formula  space group  case  experimental value  theory  remark  result
HfS6SnTi  R-3  R-3 atomic arrangement with 100% mixed pairs  -  r2SCAN+D3(BJ)  -  electron effective mass 0.84 electron masses
Aurivillius-phase BaBi2O9Ta2  I4/mmm  -  -  HSE06  -  computed band gap 3.54 eV
Ag2Ta5W  P-4m2  -  -  PBEsol  -  computed band gap 0.00 eV
CuNbMo14  Cmmm  at 6 GPa  -  PBEsol  -  density of states within about 0.4 eV of the Fermi level 0.674 states/eV per atom
AlIrLiNb  P4/nmm  -  -  SevenNet-0 (machine-learned potential)  -  volume 14.5 Å³ per atom
CuMoNbTi  Pmmm  +1.5% biaxial strain parallel to (001), zero out-of-plane strain  -  r2SCAN  -  mean distance to the nearest neighbour 2.735 Å; shortest distance from Ti to its first shell of neighbours 2.705 Å; longest distance from Ti to its first shell of neighbours 3.282 Å
AlGaSSeTe  P1  biaxially strained by -1.5% in the (100) plane  -  PBEsol  -  hole mass (harmonic mean over directions) 0.469 m_e; median energy of the optical transitions 4.771 eV; energy relative to the unstrained cell 3.127 meV/atom; mean in-plane stress, positive in tension -1.189 GPa
Ag3MnTi4  P4/mmm  -  -  PBEsol  -  density of states within about 0.2 eV of the Fermi level 0.950 states/eV per atom; spin polarisation near the Fermi level -1.86 %; largest spin moment on one atom 0.492 μB
SrCo2NiF8  P2/m  -  -  HSE06  not the ground state  magnetic moment 0.67 μB per atom
As2NiO9Sr3  P-3m1  in the Sr3NiSb2O9 lattice  -  r2SCAN  -  magnetic moment 0.13 μB per atom
LiLa2RuO6  P21/c  +1.2% biaxial strain in the (001) plane  unstrained LiLa2RuO6 (P21/c): volume 12.20 Å³/atom (diffraction)  PBEsol  -  volume 12.2 Å³ per atom
ClCrO  -  two-dimensional crystal, uniaxially strained in-plane by -0.5%, normal to a shortest lattice vector  -  PBEsol+U  -  ionization energy 6.83 eV